Calculated properties

* Y3InO6 (yttrium indium oxide) (space group R-3): r2SCAN+rVV10 average volume per atom 14.4 A^3/atom
* Na2Zn3F8 (sodium zinc fluoride) (space group C2/m): r²SCAN net magnetic moment μ 0.00 μB per atom
* Ca2Bi10O17 (calcium bismuth oxide) (space group P1), F interstitial (F_i): r2SCAN+rVV10, against HSE06's band edges donor CTL below the CB minimum 2.34 eV, acceptor level above the VBM 1.14 eV, deepest defect level measured from the nearest band edge 1.14 eV
* Nd3Li3Te2O12 (space group Ia-3d): HSE (remark: 4f levels left out) theoretical VBM–CBM gap 5.25 eV
* Hf11N12 (hafnium nitride) (space group P-1), isolated P impurity: r²SCAN ΔH_sol(P on N site) 1.17 eV, E_sol(P_N) at the solubility limit 1.97 eV, P_N defect relaxation volume ΔV_rel 10.0 Å^3
* Hf2Te3 (space group R-3): r2SCAN+rVV10 mass density 8.91 g cm⁻³, energy above the lowest-energy combination of other phases 11 meV/atom, crystal binding energy relative to isolated atoms 5.08 eV atom⁻¹, D(E_F) 0.37 per eV per atom
* ZrW2O8 (space group P213): r2SCAN+rVV10 compression modulus 101 GPa [experiment: bulk modulus = 75.5 GPa (alpha, cubic, single crystal, 300 K, pulse-echo ultrasound)]
* LiRhGa2 (space group Fm-3m): r²SCAN theoretical VBM–CBM gap 0.00 eV [experiment: band gap = 0 eV (a metal, no gap)]
* BaEr2Se4 (barium erbium selenide) (space group Pnma), neutral Se vacancy defect (VSe), at the Se-rich extreme: r2SCAN+rVV10 formation energy 4.74 eV
* Os-Ga compound OsGa3 (space group P4_2/mnm), (100) surface plane: r2SCAN+rVV10 (remark: may be polar) E_surf 1.87 J/m^2
* SnHgCuAgTe4 (space group I-4): r²SCAN enthalpy of formation -0.19 eV atom⁻¹
* Li4Ni3Ti5O16 (lithium nickel titanium oxide) (space group P1): r2SCAN+U+rVV10 compression modulus 132 GPa
* Zr8Mo4O48AsP7 (space group P1): HSE theoretical minimum direct energy gap 4.85 eV, theoretical E_gap with SO coupling 4.83 eV, mass density 3.32 g cm⁻³, energy above the lowest-energy combination of other phases -2 meV/atom
* ScMnPt6 (space group P4/mmm), (113) surface: r²SCAN workfunction 4.82 eV
* Ti2SnO6 (titanium tin oxide) (space group P-31m): HSE average volume per atom 10.7 A^3/atom
* Sr23SnNb4O32 (strontium tin niobium oxide) (space group Cm): r²SCAN rigidity modulus 50 GPa, E 127 GPa